At the PBE+U level, GdAl3B3 (space group P63/mmc, No. 194) shows a volume of 15.0 Å³ per atom. According to revTPSS, alpha-LiBO2 (ε_[001] = -2.25%, uniaxial) has an energy relative to the unstrained cell of 2.209 meV/atom and a uniaxial stress, positive in tension of -0.337 GPa. At the PBEsol level, SnWO5 (space group Cm, No. 8) (+1.5% (001) biaxial strain, out-of-plane dimension fixed) shows a calculated band gap of 2.11 eV. According to PBEsol, ceria (CeO2) (space group Fm-3m, No. 225) (+1% (111) biaxial strain) (remark: doubtful) has an electron effective mass of 3.25 electron masses. At the PET-MAD-S 1.6 (machine-learned potential) level, Au2Zn (space group Fd-3m, No. 227) shows a formation energy of 0.13 eV per atom. At the HSE06 level, Zr6MnTe2 (space group P-62m, No. 189) (+3% (10-10) biaxial strain) shows a magnetic moment of 0.28 μB per atom. According to MACE-MPA-0 (machine-learned potential), tetragonal rutile SnO2 (ε_[001] = +3%, uniaxial) has a volume of 12.6 Å³ per atom. Experiment gives unstrained SnO2 (P42/mnm) a volume of 11.91 Å³/atom (diffraction). According to AM05, rhodplumsite (Rh3Pb2S2) has a formation energy of -0.35 eV per atom. At the PET-MAD-S 1.6 (machine-learned potential) level, TaSb2VO10 (space group Amm2) (+0.75% biaxial strain in the (010) plane) shows a volume of 16.0 Å³ per atom. At the PBE level, rhombohedral KNbO3 (space group R3m) (at 6 GPa) shows a calculated band gap of 1.98 eV. At the HSE06@PBE level, Sr2PtSeO6 (space group C2/m, No. 12) shows a calculated smallest direct gap of 3.875 eV. At the PBEsol level, AlBN2 (space group Cm, No. 8) (-1.6% (100) biaxial strain) shows a volume of 8.8 Å³ per atom. At the PBEsol level, Cd3Zn3S5Se (space group P3m1) (+1% uniaxial strain along [11-20]) shows a lattice constant a of 3.974 Å, a lattice constant c of 19.64 Å, a density of 4.742 g/cm³, a mean distance to the nearest neighbour of 2.382 Å, a shortest distance from Zn to its first shell of neighbours of 2.306 Å and a longest distance from Zn to its first shell of neighbours of 2.446 Å. According to PBE, AuIn8Sb (space group C222, No. 21) has a volume of 27.5 Å³ per atom. At the PBE level, Na2SrCdSb2 (space group Pmc21, No. 26) (remark: doubtful: it includes the strain energy of another functional's geometry) shows a formation energy of -0.61 eV per atom. At the MACE-MPA-0 (machine-learned potential) level, HfZr2TiS8 (space group Pmm2) (remark: doubtful: it relaxed to a cell whose proportions differ from the given one's by over 8%) shows a formation energy of -1.19 eV per atom.